Simulation summary

As measured, As2BaNi2 (I4/mmm) has a band gap of 0 eV (metallic, no gap). PBEsol+DMFT at 600 K with a fixed double counting, paramagnetic gives ThCr2Si2-type As2BaNi2 (double counting: fixed, kelvin: 600) a charge gap of the paramagnetic DMFT solution of 0.0 eV, a DMFT mass enhancement of 1.2, a Sommerfeld coefficient γ per formula unit from DMFT of 9.8 mJ/(mol K²), a largest long-lived local moment along one axis in paramagnetic DMFT of 0.1 Bohr magnetons and a maximum instantaneous local moment along a single axis (DMFT) of 1.00 Bohr magnetons.
PBEsol+DMFT at 600 K, paramagnetic predicts that FeLa2O6Pd in #12 (double counting: following, kelvin: 600) has a charge gap of the paramagnetic DMFT solution of 0.0 eV, a largest long-lived local moment along one axis in paramagnetic DMFT of 4.3 Bohr magnetons and a maximum instantaneous local moment along a single axis (DMFT) of 4.38 Bohr magnetons.